Relaxed structures from a DFT study of interstitial Co in SnO (P4/nmm)

They can include metastable forms and reference structures, such as a clean host or a free molecule. Learned potentials proposed many of the starting structures, and made any amorphous part.

A periodic cell (CoO24Sn24, charge -1, net moment 2 μB), relaxed in DD-RSH-CAM with forces of up to 0.17 eV/Å left:
49
Lattice="7.5891 -3.7946 4.7668 3.7946 7.5891 -4.7668 -3.7946 7.5891 4.7668" pbc="T T T"
Sn 2.818 2.774 -1.125
Sn 2.882 6.566 -1.123
Sn 2.858 10.466 -1.131
Sn 6.608 6.53 -1.022
O 0.802 2.86 -0.097
O 2.919 8.507 -0.083
O 0.794 14.274 -0.055
O 2.75 0.976 0.003
O 4.885 2.787 -0.047
O 2.861 4.603 0.046
O 6.732 4.715 0.018
O 1.025 6.587 -0.017
O 8.493 6.705 0.038
O 1.023 10.424 0.009
O 4.758 6.531 0.069
O 6.584 8.598 0.1
O 4.686 10.529 0.085
Sn 0.612 0.981 1.019
Sn 5.088 0.954 1.11
Sn 0.909 4.711 1.122
Sn 1.035 8.504 1.121
Sn 0.939 12.367 1.106
Sn 4.717 4.637 1.178
Sn 8.545 4.724 1.168
Sn 4.724 8.552 1.17
Co 2.823 0.988 2.217
Sn 6.524 -0.851 3.549
Sn 6.567 10.38 3.541
Sn 6.641 2.858 3.631
Sn 2.885 6.564 3.591
Sn 6.68 6.56 3.624
Sn -0.973 6.744 3.648
Sn 2.921 10.435 3.58
Sn 2.784 3.003 3.768
O 6.503 -2.802 4.599
O 4.807 6.541 4.746
O 1.015 6.709 4.739
O 2.996 8.478 4.697
O 6.657 8.465 4.691
O 6.589 1.014 4.751
O 4.719 2.918 4.763
O 6.735 4.698 4.818
O -0.982 4.878 4.759
O 4.795 10.392 4.801
O 2.824 4.772 4.884
Sn 4.705 1 5.925
Sn 4.846 8.484 5.894
Sn 0.877 4.849 5.969
Sn 4.791 4.754 5.958

A periodic cell (CoO24Sn24, charge +1), relaxed in DD-RSH-CAM:
49
Lattice="7.5891 -3.7946 4.7668 3.7946 7.5891 -4.7668 -3.7946 7.5891 4.7668" pbc="T T T"
Sn 2.842 2.782 -1.14
Sn 2.832 6.626 -1.082
Sn 2.827 10.453 -1.07
Sn 6.58 6.789 -0.909
O 0.868 2.791 -0.097
O 4.872 2.821 -0.084
O 10.265 4.781 -0.092
O 6.635 4.852 -0.058
O 0.814 14.292 -0.08
O 8.478 2.873 0.023
O 2.863 4.641 -0.009
O 0.985 6.585 0.048
O 2.802 8.54 -0.004
O 4.676 6.642 0.106
O 0.938 10.468 0.054
O 4.667 10.453 0.127
O 6.574 8.558 0.434
Sn 5.036 0.929 0.956
Sn 0.615 0.959 0.997
Sn 0.966 4.674 1.121
Sn 4.733 4.675 1.112
Sn 8.454 4.769 1.129
Sn 0.912 12.391 1.113
Sn 0.963 8.523 1.154
Sn 4.6 8.536 1.29
Co 2.831 1.024 2.071
Sn 2.895 10.504 3.544
Sn 6.541 -0.853 3.597
Sn 2.913 6.518 3.562
Sn -0.965 6.689 3.643
Sn 6.534 10.398 3.584
Sn 6.646 2.819 3.705
Sn 6.65 6.592 3.682
Sn 2.806 2.746 3.915
O 2.957 8.498 4.606
O 1.056 6.632 4.687
O 6.587 8.537 4.742
O 4.704 -0.849 4.841
O 6.658 0.943 4.813
O 2.848 4.649 4.78
O 6.669 4.704 4.824
O -0.981 4.842 4.787
O 4.747 6.559 4.781
O -0.896 8.529 4.775
O 4.756 2.8 4.865
Sn 4.755 4.726 5.939
Sn 0.917 4.811 5.911
Sn 4.751 8.517 5.858
Sn 4.801 0.956 6.06

A periodic cell (CoO24Sn24, charge +2, net moment 3 μB), relaxed in HSE06:
49
Lattice="7.5891 -3.7946 4.7668 3.7946 7.5891 -4.7668 -3.7946 7.5891 4.7668" pbc="T T T"
Sn 2.818 2.783 -1.144
Sn 2.845 6.598 -1.118
Sn 2.82 10.448 -1.103
Sn 6.553 6.744 -0.879
O 0.826 2.832 -0.078
O 4.894 2.763 -0.089
O 6.655 4.811 -0.057
O 10.255 4.817 -0.12
O 8.526 2.847 0.048
O 2.871 4.594 0.005
O 1.008 6.566 0.029
O 2.846 8.513 -0.043
O 0.784 14.309 -0.039
O 2.769 0.975 0.116
O 4.689 6.583 0.126
O 8.463 6.762 0.082
O 0.973 10.439 0.053
O 4.63 10.488 0.143
O 6.531 8.577 0.364
Sn 5.163 0.937 0.99
Sn 0.592 0.984 1.028
Sn 4.726 4.636 1.141
Sn 0.957 4.691 1.148
Sn 0.916 12.373 1.121
Sn 8.473 4.754 1.15
Sn 0.995 8.504 1.17
Sn 4.585 8.53 1.299
Co 2.911 1.001 2.057
Sn 2.92 6.523 3.532
Sn 2.933 10.492 3.527
Sn 6.523 -0.831 3.608
Sn 6.672 6.561 3.64
Sn -0.994 6.718 3.642
Sn 6.544 10.401 3.566
Sn 6.651 2.82 3.683
Sn 2.734 2.797 3.914
O 3.04 8.478 4.609
O 4.776 6.524 4.749
O 1.028 6.72 4.682
O 6.629 8.495 4.712
O 6.625 0.985 4.845
O 4.696 2.838 4.808
O 2.783 4.69 4.773
O 6.696 4.673 4.833
O -0.996 4.883 4.762
Sn 4.759 4.728 5.94
Sn 0.881 4.855 5.918
Sn 4.824 8.49 5.879
Sn 4.764 0.992 6.053

A periodic cell (CoO24Sn24, charge +2, net moment 1 μB), relaxed in HSE06 with forces of up to 0.10 eV/Å left:
49
Lattice="7.5891 -3.7946 4.7668 3.7946 7.5891 -4.7668 -3.7946 7.5891 4.7668" pbc="T T T"
Sn 2.847 2.783 -1.16
Sn 2.852 6.62 -1.119
Sn 2.829 10.45 -1.09
Sn 6.583 6.81 -0.925
O 0.842 2.822 -0.11
O 4.878 2.775 -0.067
O 6.646 4.846 -0.066
O 10.269 4.812 -0.098
O 0.79 14.298 -0.053
O 2.808 0.947 0.017
O 8.499 2.855 0.047
O 2.886 4.618 -0.013
O 0.993 6.567 0.017
O 2.816 8.526 -0.028
O 0.953 10.451 0.049
O 4.69 6.628 0.108
O 8.485 6.763 0.091
O 4.641 10.464 0.139
O 6.564 8.577 0.433
Sn 5.083 0.926 1.022
Sn 0.626 0.975 0.998
Sn 0.976 4.683 1.129
Sn 4.74 4.67 1.134
Sn 0.911 12.376 1.131
Sn 8.455 4.764 1.151
Sn 0.972 8.508 1.159
Sn 4.584 8.531 1.304
Co 2.837 1.043 2.035
Sn 2.908 10.499 3.547
Sn 6.516 -0.839 3.608
Sn 2.905 6.514 3.556
Sn 6.658 6.579 3.639
Sn -0.972 6.692 3.642
Sn 6.53 10.397 3.576
Sn 6.643 2.813 3.675
Sn 2.78 2.744 3.905
O 2.988 8.475 4.646
O 1.024 6.685 4.701
O 6.607 8.508 4.722
O 6.646 0.967 4.825
O 4.734 2.823 4.841
O 2.814 4.655 4.784
O 6.691 4.677 4.802
O -0.983 4.859 4.786
O 4.761 6.529 4.758
Sn 4.763 4.725 5.94
Sn 0.9 4.823 5.933
Sn 4.792 8.494 5.884
Sn 4.8 0.982 6.072

A periodic cell (CoO24Sn24, charge +1, net moment 2 μB), relaxed in HSE06:
49
Lattice="7.5891 -3.7946 4.7668 3.7946 7.5891 -4.7668 -3.7946 7.5891 4.7668" pbc="T T T"
Sn 2.835 2.808 -1.173
Sn 2.876 6.594 -1.124
Sn 2.866 10.457 -1.126
Sn 6.612 6.552 -0.988
O 0.86 2.831 -0.104
O 4.843 2.805 -0.091
O 10.324 4.77 -0.088
O 2.844 0.966 -0.012
O 2.857 4.634 0.012
O 6.682 4.715 0.002
O 1.003 6.596 0.007
O 2.897 8.519 -0.047
O 0.999 10.438 0.023
O 4.742 6.552 0.087
O 8.488 6.67 0.074
O 6.584 8.577 0.114
O 4.697 10.521 0.096
Sn 4.933 0.948 0.995
Sn 0.725 0.971 0.986
Sn 0.944 4.703 1.124
Sn 1.017 8.515 1.143
Sn 0.947 12.371 1.107
Sn 4.718 4.637 1.157
Sn 8.533 4.713 1.168
Sn 4.708 8.532 1.188
Co 2.821 0.973 2.303
Sn 6.537 -0.872 3.587
Sn 2.905 6.592 3.572
Sn 6.692 6.59 3.628
Sn -0.961 6.695 3.594
Sn 2.916 10.434 3.561
Sn 6.583 10.395 3.556
Sn 6.643 2.846 3.662
Sn 2.807 2.963 3.805
O -0.979 4.848 4.746
O 4.793 6.589 4.744
O -2.944 6.696 4.682
O 0.996 6.678 4.679
O 2.936 8.495 4.688
O 6.654 8.51 4.714
O 6.603 0.973 4.788
O 4.727 2.898 4.814
O 6.707 4.718 4.816
O 2.835 4.776 4.83
O 4.757 10.404 4.785
Sn 0.883 4.846 5.928
Sn 4.808 8.504 5.885
Sn 4.726 0.976 5.961
Sn 4.795 4.772 5.953

A periodic cell (CoO24Sn24, charge +1, net moment 2 μB), relaxed in DD-RSH-CAM with forces of up to 0.23 eV/Å left:
49
Lattice="7.5891 -3.7946 4.7668 3.7946 7.5891 -4.7668 -3.7946 7.5891 4.7668" pbc="T T T"
Sn 2.83 2.806 -1.161
Sn 2.88 6.59 -1.101
Sn 2.864 10.458 -1.109
Sn 6.616 6.516 -0.944
O 0.855 2.832 -0.115
O 4.844 2.807 -0.091
O 10.325 4.766 -0.101
O 2.851 4.626 0.015
O 6.692 4.698 0.031
O 1.005 6.598 0.007
O 2.901 8.523 -0.043
O 1.001 10.439 0.021
O 4.743 6.543 0.099
O 8.489 6.662 0.086
O 6.579 8.582 0.101
O 4.695 10.536 0.093
Sn 0.728 0.972 0.943
Sn 4.927 0.952 0.958
Sn 4.71 4.63 1.148
Sn 0.935 4.704 1.101
Sn 1.013 8.516 1.124
Sn 0.944 12.368 1.089
Sn 8.555 4.703 1.16
Sn 4.716 8.536 1.171
Co 2.812 0.963 2.327
Sn 6.526 -0.871 3.598
Sn 2.909 6.591 3.594
Sn 6.691 6.593 3.647
Sn -0.959 6.693 3.598
Sn 2.92 10.438 3.581
Sn 6.586 10.384 3.564
Sn 6.641 2.853 3.678
Sn 2.809 2.991 3.829
O -0.984 4.853 4.748
O 4.798 6.594 4.747
O -2.941 6.693 4.671
O 0.989 6.675 4.673
O 2.936 8.495 4.677
O 6.655 8.51 4.717
O -0.951 8.554 4.744
O 6.592 0.975 4.779
O 4.728 2.906 4.816
O 6.71 4.72 4.812
O 2.839 4.793 4.847
O 4.765 10.402 4.784
Sn 4.721 0.98 5.939
Sn 0.882 4.85 5.917
Sn 4.801 4.776 5.936
Sn 4.806 8.506 5.868
